First-principles data

* AlGa2P3 (P3m1, #156): HSE06 computed lowest direct band-gap energy E_dir 2.926 eV
* ScLaO3 (P-6m2, #187): HSE03 computed lowest direct band-gap energy E_dir 3.108 eV; vs experiment: ScLaO3 (Pnma): band gap = 6.0 eV (onset of optical conductivity)
* PdCdF6 (R-3): HSE06@PBE computed lowest direct band-gap energy E_dir 4.003 eV
* ferroelectric TaLiO3 (R3c, #161): HSE06@PBE computed lowest direct band-gap energy E_dir 5.678 eV; vs experiment: smallest direct gap = 4.9 eV (298 K)
* CdPbO3 (R-3c): HSE06 computed lowest direct band-gap energy E_dir 0.451 eV
* ZnO (F-43m, #216), [110] axis strained by +2.4%, remaining dimensions unchanged: GGA-PBEsol computed lowest direct band-gap energy E_dir 0.563 eV; vs experiment: unstrained ZnO (zinc blende, F-43m): band gap = 3.27 eV
* ZnSe, +0.75% (001) biaxial strain: PBE0@PBE computed lowest direct band-gap energy E_dir 3.055 eV; vs experiment: unstrained ZnSe (F-43m): band gap = 2.71 eV (298 K)
* InScN2 (P-4m2, #115), [001] axis strained uniaxially by +2.4%: r2SCANh computed lowest direct band-gap energy E_dir 2.932 eV
* CsMgF3 (Pm-3m): HSE06@PBE computed lowest direct band-gap energy E_dir 9.108 eV
* GeSi3 (P3m1, #156): TASK computed lowest direct band-gap energy E_dir 1.431 eV
* SiGe (P-3m1, #164), [0001] axis strained uniaxially by +3.6%: PW91 (remark: doubtful: the gap is so narrow that the bands may be crossed or inverted) computed lowest direct band-gap energy E_dir 0.082 eV
* tetragonal PtS, [001] axis strained uniaxially by -2.25%: GGA-PBE computed lowest direct band-gap energy E_dir 0.482 eV; vs experiment: unstrained PtS (P42/mmc): optical gap = 0.8 eV (300 K, direct)